First-principles data

Within TPSS, cubic Pb3Te4Zn in P-43m, No. 215 (remark: doubtful: the cell and its end members may not have kept one structure) is found to have an alloy formation enthalpy from the F-43m parent compounds ZnTe and PbTe of 47.34 meV/atom.
tetragonal AsB2P in I-42d, No. 122 (-1.5% uniaxial strain along [110]) was studied in rev-vdW-DF2, where its theoretical VBM–CBM gap equals 1.2 eV.
Within vdW-DF2, hexagonal Mn3Si in P63/mmc, No. 194 (remark: not the ground state) is found to have an average volume per atom of 12 Å³ per atom. When Mn3Si (Fm-3m) is measured, the volume is 11.71 Å³/atom (diffraction).
rhombohedral KLuTe2 in R-3m, No. 166 was studied in BEEF-vdW, where its m_e* equals 0.45 m_0.
Within r²SCAN-L, YWO4 in Cmmm is found to have an average volume per atom of 13 Å³ per atom.
Within DFT-HSE06, cubic B3N6NaSr4 in Im-3m, No. 229 (on the lattice of NaBa4B3N6) is found to have a theoretical E_g^dir of 3.242 eV.
BN in F-43m (+2.4% biaxial strain in the (110) plane) was studied in GFN1-xTB (tight binding), where its average volume per atom equals 6 Å³ per atom. In experiments on unstrained BN (F-43m), the volume is 5.91 Å³/atom (diffraction).
Within DFT-HSE06, NaZrRhSn in F-43m is found to have a unit cell dimension a of 6.588 Å, a crystal density of 7.802 g/cm3, an avg. NN distance r_NN of 2.853 Å and a mean Na–neighbor distance (8 nearest neighbors) of 2.853 Å.
Within DFT-PBEsol, Ga7P2Bi2Sb3 in R3m is found to have an average volume per atom of 27 Å³ per atom.
tetragonal AuNbTaTi in P4mm, No. 99 was studied in SOGGA11, where its D(E) averaged from about 0.2 eV below to about 0.2 eV above E_F equals 0.943 states/eV per atom and its mean magnitude of the group velocity on the Fermi surface equals 3.430 10⁵ m/s.
Within PET-OMat-S (machine-learned potential), LaIn2 in Fd-3m is found to have a formation energy from the elements of -0.5 eV/atom.
Within DFT-PBEsol, orthorhombic Na2PtSe2 in Cmc21, No. 36 (-1.2% uniaxial strain along [010]) is found to have a ΔE vs. the undeformed cell of 0.369 meV/atom and a tension-positive uniaxial stress of -0.451 GPa.
monoclinic At4La4Se3Te in Cm, No. 8 was studied in rVV10, where its theoretical VBM–CBM gap equals 1.9 eV.
tetragonal Au2CuZn in P4/mmm, No. 123 was studied in DFT-HSE06, where its average volume per atom equals 15 Å³ per atom.
orthorhombic Cl3Cs2Tl in Immm, No. 71 (+1.5% biaxial strain in the (001) plane, other dimensions held) was studied in DFT-HSE06, where its theoretical E_g^dir equals 5.144 eV, its ΔE vs. the undeformed cell equals 1.773 meV/atom and its average in-plane stress (σ_xx + σ_yy)/2 (tensile > 0) equals 0.451 GPa.
monoclinic AuLaO3 in P21/m, No. 11 was studied in DFT-PBEsol, where its ε_∞ (isotropic average) equals 5.501 and its static refractive index n(0) averaged over directions equals 2.345.
Within r²SCAN+SOC, tetragonal AlAu2In in P4/mmm, No. 123 is found to have an average volume per atom of 18 Å³ per atom.
Within DFT-r2SCAN, rhombohedral ClCsHRb in R3m, No. 160 (-0.8% biaxial strain in the (0001) plane) is found to have a lowest ω_opt(Γ) (< 0 if imaginary) of 51.03 1/cm.
cubic CuGaHf2 in Fm-3m, No. 225 was studied in DFT-PBEsol, where its formation energy from the elements equals -0.3 eV/atom.
Within DFT-PBEsol, hexagonal PtRhTi in P63/mmc, No. 194 is found to have a formation energy from the elements of -0.8 eV/atom.
K3NaH2O2Cl2 in Pm was studied in DFT-PBEsol, where its average volume per atom equals 19 Å³ per atom.
Y3Mg2In in P4/mmm was studied in DFT-PBEsol, where its ρλ figure of merit for basal-plane transport equals 14.21 10⁻¹⁶ Ω m², its ρ × λ parallel to the c axis equals 23.23 10⁻¹⁶ Ω m², its Voigt-Reuss-Hill Poisson ratio ν_VRH equals 0.270, its polycrystalline longitudinal elastic wave velocity v_l equals 4.382 km s⁻¹, its aggregate shear-wave velocity V_S equals 2.459 km s⁻¹ and its Debye temperature from elastic constants equals 274.5 K.
Within HISS, tetragonal LiPd2V in P4/mmm, No. 123 is found to have an average volume per atom of 14 Å³ per atom.
monoclinic Br5Ca2CdI in Cm, No. 8 (+2.4% uniaxial strain along [010]) was studied in rVV10, where its lowest ω_opt(Γ) (< 0 if imaginary) equals 30.34 1/cm.
Within PET-OMAD-S (machine-learned potential), Y3Al in Pm-3m is found to have an average volume per atom of 26 Å³ per atom.
trigonal HfP3Y2 in P-3m1, No. 164 was studied in DFT-PBEsol, where its elastic stiffness c33 equals 183.6 GPa, its elastic stiffness c44 equals 97.67 GPa, its Drude plasma energy ħω_p averaged over directions equals 4.123 eV, its ħω_p,ab equals 4.490 eV, its c-axis Drude plasma frequency equals 3.268 eV and its (ρλ)_avg over directions equals 21.81 10⁻¹⁶ Ω m².
Within DFT-PBEsol, orthorhombic Ca3N3Nb in Cmcm, No. 63 is found to have an average volume per atom of 17 Å³ per atom.
RbSnAlF6 in P1 was studied in PET-MAD-S 1.6 (machine-learned potential) (remark: doubtful), where its average volume per atom equals 16 Å³ per atom.
InB3N4 in Cm (+0.5% biaxial strain in the (001) plane) was studied in DFT-r2SCAN, where its theoretical VBM–CBM gap equals 1.0 eV.
tetragonal CuGeInS4 in I-4, No. 82 (on the lattice of CuInSiS4) was studied in DFT-HSE06, where its theoretical VBM–CBM gap equals 2.6 eV.
Within DFT (LDA), tetragonal AsGa5P2Sb2 in I-4m2, No. 119 is found to have a m_e* of 0.04 m_0.
Pd2P in Fm-3m (on the lattice of Cu2P) was studied in r²SCAN+rVV10, where its D(E) averaged from about 0.2 eV below to about 0.2 eV above E_F equals 0.554 states/eV per atom, its mean magnitude of the group velocity on the Fermi surface equals 6.860 10⁵ m/s, its Drude plasma energy ħω_p averaged over directions equals 7.630 eV and its (ρλ)_avg over directions equals 6.483 10⁻¹⁶ Ω m².